{"formula": "SSeSn", "sg": "P3m1, no. 156", "case": "ultrathin sheet, layer count 2", "xc": "r2SCAN+D3(BJ)", "calculated smallest direct gap [eV]": 1.474}
{"formula": "Nb3Ga2", "sg": "P4/mbm", "case": "Hf substituting for Nb (4-fold site), 1 in 18", "xc": "PBEsol", "density of states within about 0.4 eV of the Fermi level [states/eV per atom]": 0.448}
{"formula": "MnP-type palladium monosilicide", "xc": "PBEsol", "lattice constant a [Å]": 5.543, "lattice constant b [Å]": 3.454, "lattice constant c [Å]": 6.076, "density [g/cm³]": 7.680, "mean distance to the nearest neighbour [Å]": 2.430, "shortest distance between two atoms [Å]": 2.430, "measured": "a = 5.65, b = 3.4, c = 6.15 Å (powder, X-ray diffraction, on the paper's own axes), density = 7.69 g/cm³"}
{"formula": "Y3ScCu4", "sg": "Im-3m", "xc": "PET-OMAD-S (machine-learned potential)", "shear modulus (Hill average) [GPa]": 35.05, "Young's modulus (Hill average) [GPa]": 91.20, "highest zone-centre vibration of the computed cell [cm⁻¹]": 178.2, "Poisson's ratio (Hill average)": 0.301, "longitudinal speed of sound in a polycrystal [km/s]": 4.485, "transverse speed of sound in a polycrystal [km/s]": 2.393}
{"formula": "TeSe5", "sg": "P1", "xc": "revPBE+D3(BJ)", "calculated widest gap near the Fermi level [eV]": 0.788, "calculated gap between filled and empty levels [eV]": 0.788}
{"formula": "rocksalt rubidium hydride", "case": "neutral copper interstitial defect (Cu_i), H-rich case, periodic cell with 32 atoms", "xc": "PBE+D3(BJ)", "remark": "doubtful: it includes the strain energy of another functional's geometry", "formation energy [eV]": 2.32}
{"formula": "Mo2NbW (010) surface", "sg": "Cmm2, no. 35", "case": "thickness t = 4.5 Å", "xc": "PBE", "mean distance to the nearest neighbour [Å]": 2.574, "distance between the film's outermost nuclei [Å]": 2.417, "shortest distance between two atoms [Å]": 2.488}
{"formula": "CuLiO2", "sg": "C2/m, no. 12", "xc": "WC", "volume [Å³ per atom]": 9.3}
{"formula": "Cs2ZrF6", "sg": "P-3m1", "case": "(10-10) surface, 21.4 Å film", "xc": "LDA", "mean distance to the nearest neighbour [Å]": 2.199, "distance between the film's outermost nuclei [Å]": 19.43, "shortest distance between two atoms [Å]": 1.965}
{"formula": "gamma-gallium selenide", "sg": "R3m, no. 160", "case": "ultrathin sheet, 1-layer-thick film", "xc": "PBE+D3(BJ)", "ionization potential [eV]": 5.86, "measured": "GaSe (P-6m2): ionisation energy = 5.4 eV (ultraviolet photoemission in ultrahigh vacuum)"}
{"formula": "HfO4W (100) surface", "sg": "Pmn2_1, no. 31", "case": "thickness t = 7.6 Å", "xc": "PBE", "mean distance to the nearest neighbour [Å]": 1.968, "distance between the film's outermost nuclei [Å]": 6.323, "shortest distance between two atoms [Å]": 1.873}
{"formula": "boron arsenide", "sg": "P-6m2, no. 187", "case": "ultrathin sheet, 1-layer-thick film", "xc": "r2SCAN", "electron affinity [eV]": 4.13}
{"formula": "Cd4TeSe3", "sg": "P-43m", "xc": "revPBE+D3(BJ)", "volume [Å³ per atom]": 29.8}
{"formula": "Au5Sb", "sg": "R32, no. 155", "case": "bismuth-on-antimony substitution (Bi_Sb), sublattice concentration 1/4", "xc": "PET-OMAD-S (machine-learned potential)", "substitution energy [eV]": 0.08}
{"formula": "zirconium titanate", "sg": "I-4m2, no. 119", "xc": "LDA", "lattice constant a [Å]": 3.861, "lattice constant c [Å]": 10.07, "density [g/cm³]": 4.492, "mean distance to the nearest neighbour [Å]": 1.965, "mean distance from Zr to its 6 nearest neighbours [Å]": 2.061, "measured": "ZrTiO4 (orthorhombic, Pbcn): density = 5.15 g/cm³ (theoretical density from unit cell)"}
{"formula": "CMoW", "sg": "P3m1, no. 156", "xc": "PET-MAD-S 1.6 (machine-learned potential)", "shear modulus (Hill average) [GPa]": 124.9, "Young's modulus (Hill average) [GPa]": 327.5, "elastic constant C11 [GPa]": 461.9, "elastic constant C12 [GPa]": 191.4, "elastic constant C13 [GPa]": 205.1, "elastic constant C33 [GPa]": 474.9}